Calculations on Hf3ZrS8 (space group C2/m) with PET-OMAD-S+D3(BJ) (machine-learned potential) yield an average volume per atom of 20.7 Å³ per atom.
Calculations on Al4Ga3La (space group P4/mmm, No. 123) with r²SCAN+D4 yield an average volume per atom of 19.6 Å³ per atom.
With PBE0, we obtain for ilmenite-type VCuO3 (space group R-3, No. 148) an average volume per atom of 10.2 Å³ per atom.
With PET-OMAD-S+D3(BJ) (machine-learned potential), we obtain for BiSbSTe2 (space group Cm, No. 8) (+1% uniaxial strain along [010]) an average volume per atom of 28.0 Å³ per atom.
Calculations on Pt7Hf (space group Fm-3m, No. 225) with GFN1-xTB (tight binding) yield an average volume per atom of 18.3 Å³ per atom.
With GFN1-xTB (tight binding), we obtain for Ga6P5As (space group Pmm2, No. 25) an average volume per atom of 22.7 Å³ per atom.
With DFT-r2SCAN, we obtain for MgZnO2 (space group P4/nmm) (+3% uniaxial strain along [100]) an average volume per atom of 9.7 Å³ per atom.
With DFT-r2SCAN, we obtain for AlGa2InP4 (space group R3m, No. 160) an average volume per atom of 21.6 Å³ per atom.
With DFT-PBEsol, we obtain for SnO2 (space group C2/m, No. 12) an average volume per atom of 14.1 Å³ per atom. In the lab, SnO2 (P42/mnm) shows a volume of 11.97 Å³/atom (diffraction).
With vdW-DF3-opt2, we obtain for Ca3MgTe4 (space group Pm-3m) an average volume per atom of 30.5 Å³ per atom.
Calculations on NbGaN2 (space group P3m1) with HISS+SOC yield an average volume per atom of 12.2 Å³ per atom.
With optPBE-vdW, we obtain for Cu4Ni (space group I4/m, No. 87) (-2.4% biaxial strain in the (001) plane) an average volume per atom of 11.6 Å³ per atom.
Calculations on IrAgS2 (space group R-3m, No. 166) with DFT-PBEsol yield an average volume per atom of 16.9 Å³ per atom.
With DFT-PBEsol, we obtain for Al4GaRhSc (space group P4/mmm, No. 123) an average volume per atom of 16.6 Å³ per atom.
Calculations on GaHfCo2 (space group P4/mmm, No. 123) (+1.5% biaxial strain in the (001) plane) with r²SCAN-L yield an average volume per atom of 13.6 Å³ per atom.
Calculations on Y6C2NO3 (space group C2/m) (at 6 GPa) with r²SCAN+SOC yield an average volume per atom of 14.4 Å³ per atom.
With MACE-MPA-0 (machine-learned potential), we obtain for Ti2CP (space group P63/mmc, No. 194) an average volume per atom of 12.5 Å³ per atom.
With rVV10, we obtain for Ga5InTe3Se3 (space group Cm, No. 8) (-1% uniaxial strain along [010]) an average volume per atom of 29.2 Å³ per atom.
With SevenNet-0+D3(BJ) (machine-learned potential), we obtain for Al2InAs2Sb (space group Pm, No. 6) an average volume per atom of 26.3 Å³ per atom.
With DFT (LDA), we obtain for Hg3MgS2Se2 (space group Cmm2) an average volume per atom of 25.8 Å³ per atom.
Calculations on InScY2N4 (space group Pmm2, No. 25) with DFT-PBEsol yield an average volume per atom of 13.1 Å³ per atom.
With MACE-MPA-0 (machine-learned potential), we obtain for MnFe (space group Pm-3m, No. 221) an average volume per atom of 11.1 Å³ per atom.
Calculations on MgPd2Zn (space group Fm-3m) with DFT-PBEsol yield an average volume per atom of 14.5 Å³ per atom.
With r²SCAN-L, we obtain for γ′-AlPt3 an average volume per atom of 15.0 Å³ per atom.
With r²SCAN+rVV10, we obtain for SnO (space group Pmn21, No. 31) (-2% biaxial strain in the (001) plane) an average volume per atom of 18.9 Å³ per atom. Experimentally, unstrained SnO (P4/nmm) has a volume of 17.46 Å³/atom (diffraction).
Calculations on Ga2Al2N3As (space group P3m1) (at 5 GPa) with MS2 yield an average volume per atom of 12.6 Å³ per atom.
With DFT-PBEsol, we obtain for GaInMg2Ba (space group Fmm2, No. 42) an average volume per atom of 27.0 Å³ per atom.
With DFT-r2SCAN, we obtain for GaInPAs (space group P3m1, No. 156) an average volume per atom of 24.3 Å³ per atom.
Calculations on Al2GaCuLa (space group Imm2, No. 44) with MACE-MPA-0 (machine-learned potential) yield an average volume per atom of 19.6 Å³ per atom.
Calculations on Mo4S3SeTe4 (space group P3m1) (-0.8% biaxial strain in the (0001) plane) with rVV10 yield an average volume per atom of 22.3 Å³ per atom.
Calculations on ZnNaCsO2 (space group C2/c, No. 15) with DFT-PBEsol yield an average volume per atom of 16.4 Å³ per atom.
With PET-OMAD-S+D3(BJ) (machine-learned potential), we obtain for In2Ga4AlN7 (space group Imm2) an average volume per atom of 12.1 Å³ per atom.